Calculated properties

crystal & symmetry & system & expt. & functional & remark & result \\
\hline
Ni3In & Pm-3m & - & Ni3In (P63/mmc): band gap = 0 eV (a metal, no gap) & HSEsol & - & theoretical band gap E$_{g}$ 0.00 eV \\
VFe$_{3}$ intermetallic & Pm$\bar{3}$m, No. 221 & uniaxial strain ∥ [111]: -0.5% & - & r²SCAN-L & doubtful & density of states within about 0.2 eV of the Fermi energy 1.007 states/eV per atom; Fermi-surface average of v$_{F}$ 2.300 10⁵ m/s; electron spin polarization in an energy window around E$_{F}$ -83.08 %; largest single-site spin moment (m$_{max}$) 2.146 μ_B; energy difference ΔE with respect to the unstrained lattice -0.514 meV/atom; uniaxial stress σ (positive in tension) 1.302 GPa \\
TaCu$_{3}$S$_{2}$Te$_{2}$ & Cmm2, No. 35 & - & - & DFT-r2SCAN & - & lowest ω$_{opt}$(Γ) (< 0 if imaginary) 69.49 cm⁻¹ \\
Al$_{3}$In$_{3}$NP$_{5}$ & P3m1, No. 156 & at a pressure of 1.5 GPa & - & PET-OMat-S (machine-learned potential) & - & lowest ω$_{opt}$(Γ) (< 0 if imaginary) 36.59 cm⁻¹ \\
In$_{2}$WPO$_{8}$ & Cmmm, No. 65 & - & - & DFT-r2SCAN & - & mean atomic volume 11.0 Å³/atom \\
LT-PtTiGe & - & - & - & GLLB-SC & - & theoretical band gap E$_{g}$ 1.45 eV \\
kesterite CZTSe & - & under +1.5% shear between [110] and [001] & - & DFT-PBEsol & - & lowest ω$_{opt}$(Γ) (< 0 if imaginary) 58.86 cm⁻¹ \\
AlIn$_{2}$P$_{3}$ (aluminum indium phosphide) & P6$_{3}$22, No. 182 & - & - & DFT-r2SCAN & - & mean atomic volume 19.5 Å³/atom \\